monoclinic Al2 Fe2 O7 Zn1 (No. 15) | PBE+U | volume per atom 12.7 Å³ per atom
rhombohedral Al3 Ga1 S6 (No. 146), uniaxially strained by +0.75% along [0001] | DFT-PBEsol | volume per atom 17.4 Å³ per atom
trigonal palladium ditelluride (No. 164), pressurized to 3 GPa | DFT-PBE | volume per atom 23.9 Å³ per atom [experiment: PdTe2 (P-3m1) at ambient pressure: volume 23.90 Å³/atom (113 K, diffraction)]
NaNbO3 (Pm-3m) | WC | volume per atom 12.2 Å³ per atom [experiment: volume 12.24 Å³/atom (diffraction)]
cubic germanium telluride | WC | volume per atom 25.7 Å³ per atom [experiment: volume 27.27 Å³/atom (diffraction)]
IrNiGe2 (Pmn21) | PET-OMat-S (machine-learned potential) | volume per atom 15.0 Å³ per atom
orthorhombic Mg1 Pb1 (No. 51) | DFT-PBEsol | volume per atom 25.2 Å³ per atom
orthorhombic Cd1 Mn1 Te2 (No. 65) | CHGNet 0.3.0 (machine-learned potential) | volume per atom 27.1 Å³ per atom
TaIr2Ag (Fm-3m) | DFT-PBE | volume per atom 16.0 Å³ per atom
trigonal Ag1 Au2 In2 (No. 156), (0001)-plane biaxial strain: +4.5% | PBE+D3(BJ) | volume per atom 20.4 Å³ per atom
Fe2CoNi (P4mm), +3% uniaxial strain along [110] | MEAM (force field) | volume per atom 11.7 Å³ per atom
Pd5Hg (P3m1), +1% biaxial strain in the (11-20) plane | SevenNet-0 (machine-learned potential) | volume per atom 16.6 Å³ per atom
CsCl-type CsI (Pm-3m) | PET-MAD-S 1.6 (machine-learned potential) | volume per atom 48.7 Å³ per atom [experiment: volume 47.62 Å³/atom (diffraction)]
monoclinic S5 Ta1 V1 (No. 12) | DFT-PBE | volume per atom 28.2 Å³ per atom
NaLi5P2 (P3m1) | DFT (LDA) | volume per atom 15.4 Å³ per atom
rhombohedral Ba1 O8 P2 Sr2 (No. 166), (0001)-plane biaxial strain: +3% | SevenNet-l3i5+D3(BJ) (machine-learned potential) | volume per atom 14.0 Å³ per atom
FeCoMnNi (Pmmm) | DFT-PBEsol | volume per atom 10.4 Å³ per atom
HfWN2 (P-6), +0.75% biaxial strain in the (0001) plane | PET-MAD-S 1.6 (machine-learned potential) | volume per atom 11.7 Å³ per atom
monoclinic Co1 Ge1 Pd3 Si3 (No. 6), (001)-plane biaxial strain: +2% | DFT-PBE | volume per atom 15.0 Å³ per atom
hexagonal Mo1 Se4 W1 (No. 187) | PBE+D3(BJ) | volume per atom 19.7 Å³ per atom
monoclinic Co1 In2 Na3 O6 (No. 12) | PET-OMAD-S (machine-learned potential) | volume per atom 11.4 Å³ per atom
tetragonal Cd1 O2 Sn1 (No. 99), pressurized to 2 GPa | SevenNet-l3i5+D3(BJ) (machine-learned potential) | volume per atom 15.1 Å³ per atom
tetragonal O8 Si3 Ti1 (No. 122), chemically ordered, I212121 | rigid-ion Morse (force field) | volume per atom 18.4 Å³ per atom
orthorhombic Ta1 W2 (No. 69), uniaxially strained by +1.5% along [010] | PET-OMAD-S (machine-learned potential) | volume per atom 16.3 Å³ per atom